First-principles data

HfO8Si2Sn [P3, no. 143]
functional: HSE06@PBE
theoretical smallest direct gap: 5.162 eV

MoSe4W, two-dimensional (2D) nanosheet, -0.5% biaxial strain in its plane
functional: GLLB-SC
theoretical band gap: 2.20 eV

Fe4GeSi3 [R3, no. 146], -1% biaxial strain in the (0001) plane
functional: MACE-MPA-0 (machine-learned potential)
volume: 11.1 Å³ per atom

CsFeS2 [Immm, no. 71], +3% biaxial strain in the (001) plane
functional: PBE
largest spin moment on one atom: 2.894 μB
energy relative to the unstrained cell: 6.841 meV/atom
mean in-plane stress, positive in tension: 1.094 GPa

Sb2Te3 [R-3m, no. 166], at 4.5 GPa
functional: SevenNet-0+D3(BJ) (machine-learned potential)
bulk modulus: 73 GPa
experimental value: Sb2Te3 (alpha, rhombohedral, R-3m) at ambient pressure: bulk modulus = 36.1 GPa (powder, equation of state from earlier experiments)

Cu3Ni3Sn2 [Pmm2, no. 25], +2.4% biaxial strain in the (001) plane, other dimensions held
functional: LDA
density of states within about 0.2 eV of the Fermi level: 0.509 states/eV per atom
energy relative to the unstrained cell: 16.27 meV/atom
mean in-plane stress, positive in tension: 8.213 GPa

BGa3N8Sc4 [Pm, no. 6]
functional: PET-OMat-S (machine-learned potential)
energy of formation: -1.01 eV per atom

Mn3OsSi3 [Pnma, no. 62]
functional: PBE
energy of formation: -0.13 eV per atom

MgCoGeO4 [Imma], +1% biaxial strain in the (010) plane, other dimensions held
functional: PBEsol
net moment: 0.00 μB per atom

In3Li [Pm-3m, no. 221]
functional: PBEsol
volume: 22.4 Å³ per atom

GeO3Sn [C2/m, no. 12], -0.75% biaxial strain in the (001) plane
functional: PET-OMat-S+D3(BJ) (machine-learned potential)
volume: 13.3 Å³ per atom

Se8Sn7Zn [Cm, no. 8]
functional: rev-vdW-DF2
mean distance from the Se site to its first shell of neighbours: 2.892 Å

CaF4Sr [P4/mmm, no. 123]
functional: PBE
lattice constant a: 4.018 Å
lattice constant c: 5.717 Å
density: 3.664 g/cm³
mean distance to the nearest neighbour: 2.440 Å

anti-NiAs-type NNb, started as NiAs type
functional: r2SCAN
elastic constant C13: 160.6 GPa
elastic constant C33: 789.1 GPa
elastic constant C44: 264.4 GPa
energy relative to the P63/mmc structure: 181.6 meV/atom
Poisson's ratio (Hill average): 0.264
longitudinal speed of sound in a polycrystal: 8.300 km/s
experimental value: NNb (hexagonal epsilon-NNb, P63/mmc): Poisson's ratio = 0.272 (ceramic, 300 K, ultrasonic interferometry), longitudinal speed of sound = 8.77 km/s (ceramic, 300 K, ultrasonic interferometry)

B20 CoSi, +0.5% biaxial strain in the (111) plane
functional: PBE
energy relative to the unstrained cell: 0.635 meV/atom
mean in-plane stress, positive in tension: 2.027 GPa

AsO10PSb2 [C2, no. 5], -1.5% uniaxial strain along [001]
functional: PBE
volume: 13.3 Å³ per atom

Mg3O4Zn [P4/mmm, no. 123], -4.5% uniaxial strain along [001], other dimensions held
functional: LDA
theoretical smallest direct gap: 4.364 eV

Ge9Sn [R3m, no. 160]
functional: GFN1-xTB (tight binding)
density of states within about 0.2 eV of the Fermi level: 0.052 states/eV per atom
shear modulus (Hill average): 29.08 GPa
Young's modulus (Hill average): 76.27 GPa
elastic constant C11: 105.9 GPa
elastic constant C12: 48.92 GPa
elastic constant C13: 44.23 GPa

B2 MgPd
functional: PBEsol
density: 6.979 g/cm³
mean distance to the nearest neighbour: 2.724 Å
lattice constant a: 3.145 Å
mean distance from the Pd site to its 8 nearest neighbours: 2.724 Å
experimental value: a = 3.12 Å (diffraction)

PbSn [P4/mmm]
functional: r2SCAN
energy of formation: 0.16 eV per atom

CoCu2S4Si [I-42m, no. 121]
functional: PBE
remark: not the ground state
energy of formation: -0.40 eV per atom

anatase O2Ti [I4_1/amd, no. 141], -2% uniaxial strain along [001]
functional: PET-OMAD-S (machine-learned potential)
lowest optical phonon at the zone centre (negative if imaginary): 120.1 cm⁻¹

SrAg2 [Imma], +2% biaxial strain in the (001) plane
functional: r2SCAN
density of states within about 0.2 eV of the Fermi level: 0.367 states/eV per atom

AlLa3P [Pm-3m, no. 221]
functional: PET-MAD-S 1.6 (machine-learned potential)
bulk modulus: 47 GPa